Computed values

crystal & symmetry & case & method & remark & result & experiment \\
\hline
MoSe$_{4}$W & - & 2D sheet, +1.2% uniaxial strain in its plane, at right angles to a shortest lattice vector & LAK & - & EA 3.68 eV & - \\
hcp technetium & P6$_{3}$/mmc & - & r²SCAN & - & atomic volume 14.2 Å³ per atom & volume 14.30 Å³/atom (diffraction) \\
Cr$_{3}$GeNa$_{3}$O$_{8}$ & P2/m & - & PET-OMat-S (machine-learned potential) & without LO-TO splitting & maximum zone-center phonon frequency (no LO-TO splitting) 565 cm-1 & - \\
NiFeSe2 & P-4m2 & - & LDA & not the ground state & net spin moment 0.31 μB per atom & - \\
Bi$_{3}$SbTe$_{6}$ & - & 2D sheet, +0.5% biaxial strain in its plane & GGA-PBEsol & - & ΔE vs. the undeformed cell 0.342 meV per atom; mean in-plane 2D stress (positive = tensile) 0.354 N/m & - \\
MgO$_{4}$Zn$_{3}$ & P3m1 & -1.2% biaxial strain in the (0001) plane & rigid-ion Morse (force field) & - & atomic volume 11.6 Å³ per atom & - \\
O$_{6}$SnSr$_{2}$Zr & Amm2 & - & RPBE & - & calculated band-gap energy 2.26 eV & - \\
HfSi$_{2}$Ta & P2$_{1}$/m & - & GGA-PBEsol & - & mean Ta-site bond distance (CN = 7) 2.666 Å & - \\
AgNi & P3m1 & - & r²SCAN & - & DOS near E$_{F}$ (about ±0.2 eV) 0.730 states/eV per atom; average electron speed at the Fermi level 3.903 10⁵ m/s; spin polarisation in the vicinity of the Fermi level -58.61 %; max. atomic spin moment m$_{s}$ 0.685 μ_B & - \\
AsGa$_{2}$In$_{3}$P$_{4}$ & R3m & -1.5% uniaxial strain along [0001] & SevenNet-0 (machine-learned potential) & - & ΔE vs. the undeformed cell 1.352 meV per atom; longitudinal stress in uniaxial tension (+) or compression (−) -1.159 GPa & - \\
F$_{7}$HSr$_{3}$Zn & Amm2 & - & HSE06@PBE & - & calculated band-gap energy 4.18 eV & - \\
YWFe6Co5 & Imm2 & - & GGA-PBE & - & unit-cell edge length a 4.658 Å; cell length b 8.404 Å; c-axis length 8.453 Å & - \\
cubic SrZrO3 & Pm-3m & - & r²SCAN & - & bulk modulus B 167 GPa & SrZrO3 (Pnma): bulk modulus 157 GPa (powder, quoted from McKnight et al. and Knight and Bull) \\
AlCuNi$_{6}$ & P4/mmm & - & GGA-PBE & - & DOS near E$_{F}$ (about ±0.2 eV) 1.022 states/eV per atom; spin polarisation in the vicinity of the Fermi level -40.80 %; max. atomic spin moment m$_{s}$ 0.456 μ_B & - \\
MgPdF4 & Cmmm & - & r²SCAN & doubtful: it includes the strain energy of another functional's geometry & formation enthalpy -2.44 eV per atom & - \\
AlAs$_{3}$Ga$_{5}$P$_{3}$ & Pmm2 & +1% uniaxial strain along [001] & GGA-PBEsol & - & atomic volume 21.5 Å³ per atom & - \\